Task: estimate the r2SCAN+rVV10 result for a Pd atom occupying a Cu lattice site in Au1 Co1 Cu1 Sn3 (space group P-3m1) (1 out of 6).
Answer: DOS within ~0.4 eV of E_F 0.484 states/eV per atom

Q: What does GGA-PBEsol give for a neutral Ti-on-Hf antisite in Hf1 Mo2 N2 Ti1 (space group Pm) (vs. pure elements, 24 atoms/cell)?
A: The formation energy E_f is -0.28 eV.

Task: estimate the HSE result for a (001) film of ZrNb2Mo2 (about 9 Å thick (on the ordered crystal's own axes), with Cr for the outermost Mo).
Answer: DOS within ~0.2 eV of E_F 0.588 states/eV per atom, spin polarization near E_F -13.63 % and largest on-site spin moment 3.672 μB

Task: estimate the GGA-PBEsol result for a neutral Pt vacancy (next to 4 Cr and 8 Pt) in Cr1 Ga1 Pt6 (space group P4/mmm) (vs. pure elements, 32 atoms/cell).
Answer: formation energy E_f 1.77 eV

Q: What does HSE06+D3(BJ) give for a neutral Ga vacancy (site 2 of 3) in Ga3 In1 S1 Te3 (space group P3m1) (vs. pure elements, 32 atoms/cell) (remark: doubtful: it includes the strain energy of another functional's geometry)?
A: The formation energy E_f is 2.86 eV.

Task: estimate the HSE result for a (010)-oriented surface of B1 Ga1 In1 P3 (space group Cm) (9.1 Å slab).
Answer: E_surf 0.63 J m-2

Q: What does PBEsol+D4 give for a (110)-oriented surface of B1 americium phosphide (11.9 Å slab)?
A: The DOS within ~0.2 eV of E_F is 1.389 states/eV per atom, the spin polarization near E_F is 98.12 % and the largest on-site spin moment is 5.931 μB.

Task: estimate the PET-OMAD-S (machine-learned potential) result for Bi3 S4 Sb1 Sc8 (space group Fmm2).
Answer: average volume per atom 21.6 Å3/atom

Task: estimate the MS-PBEl result for Ca1 Ir1 La1 Sr2 (space group P4/mmm).
Answer: DOS within ~0.4 eV of E_F 0.761 states/eV per atom

Task: estimate the HSE result for B substituting for C (4-fold site) in GeSi3C3Sn (space group Amm2) (1 in 12).
Answer: substitutional energy -0.20 eV

Task: estimate the PET-MAD-S 1.6 (machine-learned potential) result for a neutral Ta-on-Ru antisite (site 3 of 3) in Nb1 Ru3 Ta5 W3 (space group Pm) (vs. pure elements, 24 atoms/cell).
Answer: formation energy E_f 0.99 eV

Q: What does LDA give for a (11-20)-oriented surface of barium fluorosilicate (space group R-3m) (7.2 Å slab) (remark: doubtful: it includes the strain energy of another functional's geometry)?
A: The E_surf is 0.49 J m-2.

Q: What does GGA-PBEsol give for a (101)-oriented surface of Ho2 O2 Sb1 (space group I4/mmm) (3.6 Å slab)?
A: The magnetic moment per atom is 1.57 μ_B/atom.

Task: estimate the DD-RSH-CAM result for Ag2 Rb2 Se2 Te2 Zr1 (space group C2).
Answer: calculated largest eigenvalue gap in the neighborhood of the Fermi level 3.034 eV and calculated E_gap (HOMO-LUMO) 3.034 eV

Q: What does optB88-vdW give for aluminum antimonide?
A: The VRH shear modulus G is 28.21 GPa, the isotropic Young's modulus in the Voigt–Reuss–Hill (VRH) scheme is 70.79 GPa, the elastic modulus C11 is 74.13 GPa, the elastic modulus C12 is 35.06 GPa, the elastic modulus C44 is 36.09 GPa and the ν_H is 0.255.
In the lab, AlSb (F-43m) shows a shear modulus of 31.9 GPa, a Young's modulus of 79.4 GPa (zincblende, isotropic polycrystal average), a C11 of 89.39 GPa (sphalerite, 300 K, ultrasonic wave propagation), a C12 of 44.25 GPa (zincblende, 300 K), a C44 of 41.55 GPa (sphalerite, 300 K, ultrasonic wave propagation) and a Poisson's ratio of 0.33 (zincblende).

Q: What does GGA-PBEsol give for Cu1 In1 Zr1 (space group F-43m)?
A: The average volume per atom is 19.3 Å3/atom.

Q: What does GGA-PBEsol give for a (10-10)-oriented surface of As1 In3 P2 (space group P6_3mc) (7.3 Å slab)?
A: The EA is 4.06 eV.

Q: What does HISS give for a (100)-oriented surface of Hf2 Ni1 Si2 (space group P4/mbm) (9.2 Å slab)?
A: The DOS within ~0.2 eV of E_F is 0.335 states/eV per atom.

Task: estimate the GGA-PBEsol result for In1 Se4 Sn3 (space group P4/mmm).
Answer: DOS within ~0.2 eV of E_F 0.215 states/eV per atom, VRH shear modulus G 24.81 GPa, isotropic Young's modulus in the Voigt–Reuss–Hill (VRH) scheme 64.83 GPa, elastic modulus C11 92.58 GPa, elastic modulus C12 60.28 GPa and elastic modulus C13 18.06 GPa

Q: What does r2SCAN+D3(BJ)-ATM give for Ga1 Mo6 Pt1 (space group Pm-3)?
A: The DOS within ~0.4 eV of E_F is 0.649 states/eV per atom.

Task: estimate the vdW-DF-cx result for Sb substituting for Se (site 1 of 3) in MgCu2SiSe4 (space group Pmn21) (1 in 16) (remark: doubtful: it includes the strain energy of another functional's geometry).
Answer: substitutional energy 1.95 eV

Task: estimate the GGA-PBEsol result for a (10-10) film of SmCd2 (about 9 Å thick, with In for the outermost Cd).
Answer: workfunction 4.37 eV

Task: estimate the HSEsol result for the (10-10) surface of Ca2LaGa6 (space group P6/mmm) (12.7 Å film).
Answer: workfunction 4.26 eV

Task: estimate the r2SCAN+D3(BJ) result for a neutral N vacancy (next to 4 Hf and 2 Sc) in Hf3 N2 Sc1 (space group P-3m1) (36-atom host supercell).
Answer: DOS within ~0.4 eV of E_F 0.638 states/eV per atom

Task: estimate the r²SCAN result for a neutral Ir vacancy (site 3 of 3) in Ir7 Mn1 (space group I4/mmm) (32-atom host supercell).
Answer: average outward displacement of the defect's nearest neighbors -0.025 Å and largest host-atom relaxation distance 0.092 Å

Task: estimate the HSE result for a Sb atom occupying a S lattice site in stannite copper zinc silicon sulfide (1 out of 16).
Answer: calculated E_gap (HOMO-LUMO) 0.000 eV

Task: estimate the GGA-PBEsol result for Cs1 K1 Sb2 Zn2 (space group C2/m).
Answer: average volume per atom 32.9 Å3/atom

Q: What does PET-OMat-S (machine-learned potential) give for C1 Si9 Sn4 (space group Cm)?
A: The average volume per atom is 22.0 Å3/atom.

Task: estimate the r2SCAN+rVV10 result for Al1 In4 P3 Sb2 (space group Imm2).
Answer: calculated VBM–CBM gap 0.17 eV

Q: What does vdW-DF3-opt1 give for a (001)-oriented film of B1 Mo1 Ta1 (~8 Å thick, indexed on the ordered crystal's axes, outermost Mo replaced by Re)?
A: The DOS within ~0.2 eV of E_F is 0.676 states/eV per atom.

Q: What does r2SCAN+D3(BJ) give for Si1 Te1 V1 (space group P4/nmm)?
A: The a-axis lattice constant is 3.429 Å and the c lattice constant is 9.575 Å.

Task: estimate the HSE result for Mg3CdZnS3Se2 (space group Cm).
Answer: calculated VBM–CBM gap 3.15 eV